We ran r2SCAN meta-GGA on orthorhombic CdP2 (+1.2% biaxial strain in the (001) plane) and found that its cell volume per atom is 23.7 A^3/atom. Experimentally, unstrained CdP2 (Pna21) has a volume of 23.07 Å³/atom (diffraction).
We ran GGA-PBEsol on CaY2Ru in P4/mmm, #123 and found that its cell volume per atom is 27.3 A^3/atom.